{"formula": "V₃MoC₄", "sg": "#123", "case": "using the V₃CrC₄ cell parameters", "xc": "DFT (PBEsol)", "calculated bandgap energy [eV]": 0.00}
{"formula": "C2H5Cl", "sg": "P21/c", "case": "at 2 GPa", "xc": "B3PW91", "calculated smallest valence-to-conduction band gap at the same k-point [eV]": 7.485}
{"formula": "NaCd₂InS₄", "sg": "#8", "case": "using the AgCd₂InS₄ cell parameters", "xc": "hybrid DFT (HSE06)", "calculated smallest valence-to-conduction band gap at the same k-point [eV]": 2.383, "median photon energy hν for optical transitions [eV]": 7.102}
{"formula": "SnS", "sg": "I4/mmm", "observed": "SnS (Pnma): volume 24.31 Å³/atom (diffraction)", "xc": "mBEEF", "volume [A^3/atom]": 27.3}